Calculated properties

## byströmite (MgSb2O6)
r2SCAN+rVV10 results
magnetic moment: 0.0 μB/atom

## C: diamond with 4 H added, in charge state −1, structure e4af05
Our DFT code (PBEsol) results
energy difference ΔE with respect to the starting configuration: -1.14 eV

## Na2SiO2(OH)2 [C2]
r²SCAN results
cell volume per atom: 10 Å³ per atom

## WS2 with Nb impurities at 10^20.5 cm⁻³, grown at 1100 °C under conditions corresponding to 0.65 on a scale from anion-poor (0) to anion-rich (1)
Our DFT code (r2SCAN) results
remark: an upper limit
log₁₀(compensating charge density/cm⁻³): 12

## beryllium in Ga22In14N36 of thickness 6 nm
VASP (PBE+U) results
trap level above the valence band edge: 0.7638 eV

## ThAu2 [P6/mmm]
r²SCAN results
magnetic moment: 0.0 μB/atom

## Y2MgGa2 [P4/mbm], (001)-oriented surface
GGA-PBE results
surface energy: 1.3 J/m²

## Sc2CBr2 [R-3m]
optB86b-vdW results
magnetic moment: 0.0 μB/atom

## K2NiF4-type Cs2CdCl4
r²SCAN results
heat of formation: -1.9 eV/atom
lab value: formation enthalpy = -1326 kJ/mol (powder, 298.1 K, solution calorimetry)

## Ba4RhPt3 [P-3m1], (0001)-oriented surface
r²SCAN results
work function φ: 2.7 eV

## D03 LaMg3, (100)-oriented surface
GGA-PBE results
surface energy: 0.8 J/m²

## GaAs grown in a hydrogen ambient (10^−2 bar, 930 °C, anion share 0) with Hg at a doping level of 10^16.87 cm⁻³ and given a post-growth anneal at 500 °C
VASP (PBEsol) results
remark: in holes, at the solubility limit
log10 of the doping limit per cubic centimeter: 18.09

## Th3SbO5 [P4/nmm]
r2SCAN+rVV10 results
magnetic moment: 0.0 μB/atom

## NaNi3O6 [C2/m], neutral O vacancy, O-rich
r²SCAN results
energy of formation: 1.6 eV

## ZnPoO3 [P4mm]
r2SCAN+D4 results
cell volume per atom: 13 Å³ per atom

## ZrCuSiAs [P4/nmm]
r²SCAN results
heat of formation: -0.7 eV/atom

## Ag3AsS4 [Pmn2_1]
r²SCAN results
electronic dielectric permittivity ε_el (r2SCAN meta-GGA): 7.47

## Sr2ScIrSb2 [P-4m2], (001) surface
r2SCAN+rVV10 results
surface energy: 0.5 J/m²

## SiO2: α-quartz with 1 C and 2 H added, in charge state +2, structure 7d1ea8
Our DFT code (PBEsol) results
energy difference ΔE with respect to the starting configuration: -4.47 eV

## AcRh [Pm-3m]
r2SCAN+rVV10 results
cell volume per atom: 25 Å³ per atom

## CsPtSn4 [I4/mcm], (001) surface
GGA-PBE results
surface energy: 0.2 J/m²

## PrRuSi [P4/nmm]
r²SCAN results
cell volume per atom: 21 Å³ per atom
lab value: volume = 20.15 Å³/atom (diffraction)

## NaLuO2 [R-3m]
r²SCAN results
volumetric mass density: 7.31 g/cm³
energy relative to the most stable decomposition products: -141 meV/atom
cohesive energy: 5.83 eV/atom

## MAX-phase Mo2GaC
GGA-PBE results
volumetric mass density: 8.46 g/cm³
energy relative to the most stable decomposition products: 15 meV/atom
cohesive energy: 5.91 eV/atom
electronic DOS g(E_F): 0.58 per eV per atom
lab value: density = 8.79 g/cm³ (theoretical density from lattice parameters)

## Rh2TiSn [I4/mmm]
r²SCAN results
magnetic moment: 0.0 μB/atom

## Cs2BiF5 [P-1]
r²SCAN results
cell volume per atom: 22 Å³ per atom

## NaLi3SiO4 [P1]
r²SCAN results
volumetric mass density: 2.50 g/cm³
energy relative to the most stable decomposition products: 37 meV/atom
cohesive energy: 4.90 eV/atom

## Rh-on-Rh(100) growth (substrate temperature 750 K, deposition rate 25 ML/s)
PBE barriers and bonds in kinetic Monte Carlo results
log10 of the island density in cm⁻²: 12.63
uncovered seed fraction at 1 ML: 8.18 %

## Na3Ca2TaO6 [Fddd]
r2SCAN+rVV10 results
volumetric mass density: 4.70 g/cm³
energy relative to the most stable decomposition products: -17 meV/atom
cohesive energy: 5.58 eV/atom

## In4As2PSb (strain: +0.6%)
VASP (mBJ) results
log₁₀ C_eeh (direct): -26.80 cm⁶/s
log10 of the direct hole Auger coefficient C_p: -27.12 cm⁶/s
lower of the Γ–X and Γ–L valley separations: 0.820 eV

## La7Ac2In3N3 [Cmmm]
GGA-PBE results
cell volume per atom: 28 Å³ per atom

## surface of H3CO–Si(O)(O)–Si(O)–NH2 dimers strained by +1.5%
VASP (PBE, half hole) results
O(1s) core-electron binding energy shift: 0.40 eV
Si 2p XPS shift of the left-hand atom: 2.49 eV